Task: estimate the Stillinger-Weber (force field) result for ordered Hg$_{0.5}$Zn$_{0.5}$Se (R3m, #160).
Answer: volume 25.3 Å³ per atom

Task: estimate the PBE+U result for Li$_{2}$CaCoF$_{7}$ (Ima2, #46).
Answer: volume 12.2 Å³ per atom

Task: estimate the DFT-PBE result for pyrite-type MgTe$_{2}$ (Pa$\bar{3}$, #205).
Answer: volume 29.9 Å³ per atom
As measured, it has a volume of 28.89 Å³/atom (diffraction).

Q: What does PET-OMat-S (machine-learned potential) give for ordered W$_{0.8}$Mo$_{0.2}$ (C2/m, #12) (+1.6% equibiaxial strain in (100))?
A: The volume is 16.4 Å³ per atom.

Q: What does DFT-r2SCAN give for SrCu$_{2}$As$_{2}$ (P$\bar{3}$m1, #164)?
A: The volume is 20.6 Å³ per atom.

Task: estimate the DFT-PBE result for wurtzite AlP (+1% uniaxial strain parallel to [1$\bar{1}$00]).
Answer: volume 21.0 Å³ per atom

Q: What does vdW-DF give for PtAl$_{4}$ (Ccce, #68)?
A: The volume is 18.7 Å³ per atom.

Task: estimate the DFT-PBE result for NiSbSe$_{4}$ (P2/m, #10).
Answer: volume 22.7 Å³ per atom

Q: What does MACE-MPA-0 (machine-learned potential) give for BaCu$_{2}$SnSe$_{4}$ (Ama2, #40) (-2% equibiaxial strain in (001))?
A: The volume is 26.6 Å³ per atom.
Measurements on unstrained BaCu2SnSe4 (Ama2) find a volume of 26.37 Å³/atom (298 K, diffraction).

Task: estimate the PET-OMat-S (machine-learned potential) result for NbWMoSi6 (I4mm).
Answer: volume 14.0 Å³ per atom

Q: What does PET-OMat-S (machine-learned potential) give for Zn$_{2}$As$_{3}$I (C2/c, #15) (+1.5% uniaxial strain parallel to [010])?
A: The volume is 24.5 Å³ per atom.

Task: estimate the SevenNet-l3i5 (machine-learned potential) result for wurtzite ZnTe (P63mc).
Answer: volume 29.7 Å³ per atom
As measured, it has a volume of 27.59 Å³/atom (diffraction).

Q: What does DFT-PBEsol give for ordered In$_{0.5}$Ga$_{0.5}$N (Cm, #8) (-1.5% uniaxial strain parallel to [010])?
A: The volume is 13.3 Å³ per atom.

Q: What does SevenNet-l3i5 (machine-learned potential) give for PbZrO$_{3}$ (Pm$\bar{3}$m, #221) (at 5 gigapascals)?
A: The volume is 14.5 Å³ per atom.
In the lab, PbZrO3 (Pbam) at ambient pressure shows a volume of 14.27 Å³/atom (100 K, diffraction).

Task: estimate the DFT-PBEsol result for RuCo (R-3m).
Answer: volume 11.9 Å³ per atom

Q: What does DFT-PBE give for Zr$_{2}$Mo$_{2}$InTe$_{8}$ (Imm2, #44)?
A: The volume is 29.0 Å³ per atom.

Task: estimate the DFT-PBE result for Pd2Si (P63/mmc) (at 10 GPa).
Answer: volume 13.7 Å³ per atom
In the lab, Pd2Si (P-62m) at ambient pressure shows a volume of 13.94 Å³/atom (diffraction).

Q: What does DFT-PBEsol give for Al4P2AsSb (Pmm2)?
A: The volume is 23.0 Å³ per atom.

Q: What does rVV10 give for Lu2Ge2O5 (P-3m1)?
A: The volume is 14.5 Å³ per atom.

Q: What does PET-OMat-S (machine-learned potential) give for Fe6Co6PtNi (P4mm) (+0.5% biaxial strain in the (100) plane)?
A: The volume is 11.8 Å³ per atom.

Task: estimate the PBE+U result for Sr$_{2}$EuIn$_{7}$ (Cmcm, #63).
Answer: volume 30.2 Å³ per atom

Task: estimate the DFT-r2SCAN result for SnSi$_{2}$Ge$_{3}$ (I$\bar{4}$m2, #119) (+1.5% equibiaxial strain in (001)).
Answer: volume 24.0 Å³ per atom

Task: estimate the DFT-PBEsol result for 2H-ZnS (+1.5% equibiaxial strain in (10$\bar{1}$0)).
Answer: volume 19.6 Å³ per atom
In the lab, unstrained ZnS (P63mc) shows a volume of 19.81 Å³/atom (diffraction).

Task: estimate the DFT-PBEsol result for Nb$_{2}$CN (P4/mmm, #123) (+1% equibiaxial strain in (001)).
Answer: volume 10.9 Å³ per atom